Simulation summary

Ga5AlP3As3 (space group Cm), uniaxially strained by +2% along [100] / HSE06@PBE / computed band gap: 1.84 eV
NaCuS (space group P4/nmm) / PET-OMat-S (machine-learned potential) (remark: without LO-TO splitting) / highest zone-center phonon: 261 cm-1
In2NAs (space group R3m), -3% equibiaxial strain in (0001) / r2SCAN meta-GGA (remark: doubtful) / mean Fermi velocity: 4.261 10⁵ m/s
Si2CSn (space group R3m) / DFT-LDA (remark: doubtful: it includes the strain energy of another functional's geometry) / formation energy: 0.24 eV/atom
Ge2ZrO6 (space group Immm) / GGA-PBE / formation energy: -1.71 eV/atom
Sr3Mn2O7 (space group I4/mmm) / revPBE / largest spin moment on one atom: 2.722 μB
brookite (TiO2), +1.6% biaxial (010) strain at constant perpendicular cell length / rigid-ion Morse (force field) / energy relative to the unstrained cell: 8.073 meV/atom / mean in-plane stress, positive in tension: 7.217 GPa
Al2SeS (space group P-6m2) / DFT-LDA (remark: doubtful) / electron effective mass: 0.70 m_e
SnSi7C8 (space group P3m1), -1.2% biaxial strain in the (0001) plane / GGA-PBEsol / hole mass (harmonic mean over directions): 0.609 m_e / energy relative to the unstrained cell: 5.458 meV/atom / mean in-plane stress, positive in tension: -6.789 GPa
YZr2Ni3Al3 (space group Imm2) / DFT-LDA / density of states within about 0.4 eV of the Fermi level: 0.590 states/eV per atom
PtAg (space group Pm), cell parameters taken from AuAg / r2SCAN meta-GGA / density of states within about 0.2 eV of the Fermi level: 0.585 states/eV per atom
wurtzite CdTe (space group P63mc) / HSE06@PBE / computed band gap: 1.27 eV [lab value: CdTe (P63mc): band gap = 1.47 eV (film, UV-Vis absorption)]
Li2HgSn (space group F-43m) / PET-MAD-S 1.6 (machine-learned potential) / formation energy: -0.35 eV/atom
ordered Ge0.625Si0.375 (space group P3m1), +1% equibiaxial strain in (0001) / GGA-PBE / lowest optical phonon at the zone centre (negative if imaginary): 56.27 cm⁻¹
LiBiO3 (space group R-3c) / AM05 / electron effective mass: 0.57 m_e
Cr2Tl (space group I4/mmm) / GGA-PBEsol / density of states within about 0.2 eV of the Fermi level: 0.926 states/eV per atom / mean Fermi velocity: 2.970 10⁵ m/s